DFT results

Within DFT (PBE), Pb3SnTi2O9 (space group Pmm2) is found to have a unit-cell parameter a of 3.866 Å, a length of lattice vector b of 11.59 Å, a c-axis length of 4.892 Å, a ρ of 7.424 g/cm3, an avg. NN distance rNN of 2.025 Å and a minimum first-shell distance around Pb of 2.478 Å.
Within DFT (PBE), In6SbBi5 (space group #25) ((001) in-plane biaxial strain of +2%) is found to have a first-shell In bond distance (max.) of 3.916 Å and a strain perpendicular to the (001) plane of -2.444 %.
Within PET-OMat-S (machine-learned potential), tantalum(V) oxide (space group #65) (+3% axial strain in the [100] direction) is found to have an atomic volume of 14.3 Å3/atom. In experiments on unstrained Ta2O5 (Pmmm), the volume is 12.73 Å³/atom (diffraction).
Within DFT (PBE), ordered In0.5Ga0.5P (space group #31) is found to have an atomic volume of 23.5 Å3/atom.
Within DFT (r2SCAN), wurtzite aluminum nitride (space group #186) is found to have an elastic stiffness c33 of 384.7 GPa, an elastic stiffness c44 of 123.3 GPa, a ν (Hill average) of 0.239, an empirical-model Hv of 20.06 GPa, a longitudinal sound velocity vl (polycrystalline) of 10.89 km/s and an isotropic aggregate VS of 6.373 km/s. When it is measured, the C33 is 395 GPa (hexagonal, single crystal, 298 K), the C44 is 125 GPa (wurtzite, 298 K), the Poisson's ratio is 0.25 (ceramic, hot-pressed), the Knoop hardness is 1230 kgf/mm², or 12.06 GPa (100 g load), the longitudinal speed of sound is 10.73 km/s (ceramic, sample density 3.254 g/cm3) and the transverse speed of sound is 6.4 km/s (from the single-crystal elastic constants).
Within DFT (r2SCAN), Na3V3CrO8 (space group #12) is found to have a net magnetic moment μ of 0.12 Bohr magnetons per atom.
ZnHfO3 (space group R3c) was studied in MACE-MPA-0+D3(BJ) (machine-learned potential) (remark: without LO-TO splitting), where its maximum zone-center phonon frequency (no LO-TO splitting) equals 747 cm^-1.
manganese(II) telluride (space group #63) (+1.2% axial strain in the [010] direction) was studied in DFT (PBEsol), where its first-shell Te bond distance (max.) equals 2.841 Å and its average lateral strain equals -0.535 %.
Within DFT (LDA), HfNF (space group #216) (-1.2% axial strain in the [111] direction) is found to have a ΔE vs. the undeformed cell of 0.896 meV atom⁻¹ and a uniaxial normal stress (compression negative) of -2.079 GPa.
Within DFT (PBE), Pt2Ni2GeSi3 (space group #6) (-1% axial strain in the [100] direction) is found to have an atomic volume of 14.1 Å3/atom.
AgSn2 (space group #225) was studied in DFT (LDA), where its atomic volume equals 24.1 Å3/atom.
Within DFT (r2SCAN), In2AlP3 (space group #156) (constrained to the In2AlAs3 lattice) is found to have an avg. NN distance rNN of 2.537 Å and an average of the 4 shortest interatomic distances from the P site of 2.584 Å.
Within PET-OMAD-S+D3(BJ) (machine-learned potential), a two-dimensional structure of ordered In0.75Ga0.25Te (in-plane εxx = εyy = -3%) is found to have a ΔE vs. the undeformed cell of 13.38 meV atom⁻¹ and a mean normal membrane stress (tension positive) of -2.021 N/m.
Within DFT (PBEsol), TiMoP (space group Pmn21) (-1.2% biaxial strain in the (001) plane) is found to have a unit-cell parameter a of 3.260 Å, a length of lattice vector b of 6.428 Å, a c-axis length of 7.889 Å, a ρ of 7.021 g/cm3, an avg. NN distance rNN of 2.424 Å and a minimum first-shell distance around Ti of 2.396 Å.
ordered InP0.5As0.5 (space group #115) (+2% biaxial strain in (100), no Poisson relaxation) was studied in GFN1-xTB (tight binding) (remark: without LO-TO splitting), where its maximum zone-center phonon frequency (no LO-TO splitting) equals 306 cm^-1.
Within SCAN, B2 ZrOs is found to have a DOS near EF (about ±0.2 eV) of 0.160 states/eV per atom and an average vF of 9.740 10⁵ m/s.
ordered In0.2Al0.8P (space group #160) (-3% axial strain in the [0001] direction) was studied in DFT (PBE) (remark: without LO-TO splitting), where its maximum zone-center phonon frequency (no LO-TO splitting) equals 471 cm^-1.
HfTiSi2 (space group Cmmm) was studied in MACE-MPA-0 (machine-learned potential), where its atomic volume equals 16.2 Å3/atom.
Within revPBE+U+D4, Mg3ZnO4 (space group Pm-3m) is found to have a mean electronic dielectric constant ε∞ of 3.658, a zero-frequency electronic refractive index (directional average) of 1.913 and a refractive index difference ne − no of 0.000.
Within DFT (PBEsol), ordered Ta0.5Nb0.5Co3 (space group #123) (+4.5% axial strain in the [001] direction) is found to have an average lateral strain of -1.328 %.
ordered Zr0.2Ti0.8N (space group #166) was studied in DFT (r2SCAN), where its atomic volume equals 10.0 Å3/atom.
SnSi2Ge3 (space group #9) ((001) in-plane biaxial strain of -1.5%) was studied in DFT (r2SCAN), where its hole eff. mass (directional harmonic avg.) equals 0.132 m_0, its ΔE vs. the undeformed cell equals 6.375 meV atom⁻¹ and its avg. in-plane stress (+ = tension) equals -2.862 GPa.
Within SevenNet-0+D3(BJ) (machine-learned potential), antiperovskite Ca3SnO is found to have an E_form of -1.78 eV per atom.
Within EAM (force field), Co3PtNi3 (space group #160) (+2% [0001] uniaxial strain, lateral dimensions fixed) is found to have a ΔE vs. the undeformed cell of 4.111 meV atom⁻¹ and a uniaxial normal stress (compression negative) of 5.581 GPa.
Within DFT (PBEsol), a two-dimensional structure of NbWS2Te2 (remark: doubtful) is found to have a work function φ of 4.87 eV.
alpha-Sn (space group Fd-3m) (at 3 GPa) was studied in DFT (LDA), where its DOS near EF (about ±0.2 eV) equals 0.041 states/eV per atom.
CoAl4 (space group C2/m) (at 10 GPa) was studied in DFT (PBE), where its atomic volume equals 13.3 Å3/atom.
Within DFT (r2SCAN), InScAl2N4 (space group #156) ((10-10) in-plane biaxial strain of -1%) is found to have an atomic volume of 12.5 Å3/atom.
Cr3MnSi4 (space group R3) (-0.8% biaxial strain in the (0001) plane) was studied in DFT (LDA), where its unit-cell parameter a equals 6.324 Å, its c-axis length equals 7.802 Å, its ρ equals 5.960 g/cm3, its avg. NN distance rNN equals 2.259 Å, its minimum first-shell distance around Cr equals 2.267 Å and its first-shell Cr bond distance (max.) equals 2.779 Å.
Within DFT (PBE), ScNbN2O (space group Cmmm) (+2% uniaxial strain along [010]) is found to have a unit-cell parameter a of 5.469 Å, a length of lattice vector b of 10.85 Å, a c-axis length of 5.593 Å, a ρ of 3.640 g/cm3, an avg. NN distance rNN of 1.966 Å and a minimum first-shell distance around Sc of 1.884 Å.
Within DFT (r2SCAN), BaAl2SnO6 (space group #121) (constrained to the SrAl2SnO6 lattice) is found to have an avg. NN distance rNN of 1.984 Å and an average of the 20 shortest interatomic distances from the Ba site of 2.892 Å.
Within DFT (PBE), ordered Sn0.5Si0.5C (space group #115) ((001) in-plane biaxial strain of +1.6%) is found to have a wavenumber of the lowest-lying optical phonon at the Brillouin zone centre (negative if imaginary) of 231.7 cm^-1, a mean electronic dielectric constant ε∞ of 8.733 and a zero-frequency electronic refractive index (directional average) of 2.955.